First-principles data

| Compound | Symmetry | System | Method | Remark | Result | measured |
|---|---|---|---|---|---|---|
| triclinic Ag4Al5 | P-1 | Pd_Ag (site 1 of 2), 1-in-16 replacement | DFT-r2SCAN | - | lattice constant a 4.946 Å; lattice constant b 4.987 Å; lattice constant c 7.293 Å; mean distance from the doped site to its 12 nearest neighbours 2.813 Å; change in volume per atom -0.783 % | - |
| tetragonal Cs5AuBr4 | I4/mmm | (001)-oriented surface, film thickness 18.0 Å | DFT-HSE06 | - | surface energy 0.1 J/m2 | - |
| inverse Heusler Fe2CoAl | - | - | DFT-PBEsol | - | density of states within about 0.2 eV of the Fermi level 0.780 states/eV per atom; mean Fermi velocity 2.288 10⁵ m/s; spin polarisation near the Fermi level -26.36 %; shear modulus (Hill average) 101.5 GPa; Young's modulus (Hill average) 260.4 GPa; elastic constant C11 269.5 GPa | - |
| cubic ScZrGa4 | F-43m | W_Zr, 1-in-4 replacement | DFT-r2SCAN | - | substitution energy 2.7 eV | - |
| monoclinic Y2CuSe | P2_1/m | V_Y⁰ (7-fold site), 32-atom supercell, elemental reference states | AM05 | doubtful: it includes the strain energy of another functional's geometry | formation energy 3.4 eV | - |
| orthorhombic Sc4SnSe3 | Cmmm | - | BEEF-vdW | - | computed band gap 0.0 eV | - |
| chalcopyrite silver indium telluride | - | Y_Ag, 1-in-8 replacement | PET-OMAD-S+D3(BJ) (machine-learned potential) | - | substitution energy -1.3 eV | - |
| Ti2AlC MAX phase | P6_3/mmc | Pt_Al, 1-in-8 replacement | PET-MAD-S 1.6 (machine-learned potential) | - | substitution energy -0.7 eV | - |
| orthorhombic MgVO3 | Cmcm | Cd_V, 1-in-8 replacement | DFT-HSE06 | - | mean distance from the doped site to its nearest neighbour 2.055 Å; change in volume per atom -2.550 % | - |
| tetragonal Pt9AlSn2 | P4/mmm | Co_Pt (site 3 of 4), 1-in-36 replacement | DFT-PBEsol | - | substitution energy 0.7 eV | - |
| orthorhombic NbIrB3 | Cmcm | - | PET-MAD-S 1.6 (machine-learned potential) | - | shear modulus (Hill average) 136.7 GPa; Young's modulus (Hill average) 351.9 GPa; Poisson's ratio (Hill average) 0.287; longitudinal speed of sound in a polycrystal 6.434 km/s; transverse speed of sound in a polycrystal 3.518 km/s; elastic Debye temperature 550.6 K | - |
| tetragonal LaRhNiAl2 | P4/nmm | (100)-oriented surface, film thickness 4.3 Å | r2SCAN+rVV10 | - | work function 2.7 eV | - |
| cubic Y6In2NO | Fm-3m | V_O⁰, 40-atom supercell, elemental reference states | SOGGA | doubtful: it includes the strain energy of another functional's geometry | formation energy 6.6 eV | - |
| cubic Ti4Ir7Si6 | Im-3m | Sc_Ti, 1-in-8 replacement | DFT-r2SCAN | - | lattice constant a 7.898 Å; mean distance from the doped site to its 12 nearest neighbours 2.842 Å; change in volume per atom 0.609 % | - |
| orthorhombic CsRb2MgBr5 | Immm | (100)-oriented surface, film thickness 7.9 Å | MACE-MPA-0 (machine-learned potential) | - | surface energy 0.2 J/m2 | - |
| tetragonal MnGa2Se4 (manganese gallium selenide) | I-4 | Ag_Mn, 1-in-5 replacement | vdW-DF-cx | doubtful: it includes the strain energy of another functional's geometry | substitution energy 1.0 eV | - |
| trigonal Pt4SSe2Te5 | P3m1 | V_Se⁰ (site 2 of 2), 36 atoms per supercell | optB88-vdW | - | density of states within about 0.4 eV of the Fermi level 0.392 states/eV per atom | - |
| tetragonal YNi2SiP | I4mm | (100)-oriented surface, film thickness 7.7 Å | WC | - | work function 4.2 eV | - |
| LiSrAs | Pnma | (010) surface, 9.0 Å film | BEEF-vdW | doubtful: it includes the strain energy of another functional's geometry | surface energy 0.7 J/m2 | - |
| Ti6MoCo5 | Immm | - | DFT-r2SCAN | doubtful | bulk modulus 160 GPa | - |
| orthorhombic LaGd5PtMg2 | Amm2 | - | PET-OMat-S (machine-learned potential) | - | formation energy -0.3 eV/atom | - |
| Ti3Mo2Pt | P4/mmm | - | PET-OMat-S (machine-learned potential) | - | lowest optical phonon at the zone centre (negative if imaginary) 59.76 cm⁻¹ | - |
| trigonal BaAl2Ti2O8 | P-3 | (10-11)-oriented surface, film thickness 4.1 Å | DFT-HSE06 | - | computed band gap 5.5 eV | - |
| cubic V6CoRh | Pm-3 | - | BLYP | - | density of states within about 0.4 eV of the Fermi level 1.081 states/eV per atom | - |
| monoclinic CoIrGe2 | P2_1 | - | SG4 | - | computed band gap 0.0 eV | - |
| monoclinic CaWO4 (calcium tungstate) | C2/c | Se_O, 1-in-16 replacement | DD-r2SCANH | - | computed widest gap near the Fermi level 4.561 eV; computed gap between filled and empty levels 4.561 eV | - |
| tetragonal CuAlBr4 (copper(I) tetrabromoaluminate) | P-42c | Ge_Al, 1-in-4 replacement | DFT-HSE06 | - | computed widest gap near the Fermi level 2.739 eV; computed gap between filled and empty levels 0.000 eV | undoped CuAlBr4 (P-42c): optical gap = 4.39 eV (powder, diffuse reflectance onset) |
| Sr2CuO3 | Immm | P substituting for Cu, 1 in 5 | DFT-PBEsol | - | substitution energy -1.6 eV | - |
| cubic CaPd3V4O12 | Im-3 | Mo_V, 1-in-8 replacement | DFT-r2SCAN | - | density of states within about 0.4 eV of the Fermi level 0.370 states/eV per atom; spin polarisation near the Fermi level 82.03 %; net spin moment of the cell 9 μB; largest spin moment on one atom 1.081 μB | - |
| trigonal Co2PtNiCu4 | P3m1 | (11-20)-oriented surface, film thickness 3.8 Å | optB88-vdW | - | net magnetic moment 0.5 μB/atom | - |
| orthorhombic K2Au2ZrTe4 | C222 | - | DFT-r2SCAN | - | elastic Debye temperature 133.2 K | - |
| triclinic CoPd2Ge7Sb | P1 | - | PBEsol+DMFT | - | largest lasting moment of a d shell in the paramagnet 0.037 μB; largest instantaneous moment of a d shell 1.318 μB; mass enhancement of the quasiparticles 1.048 | - |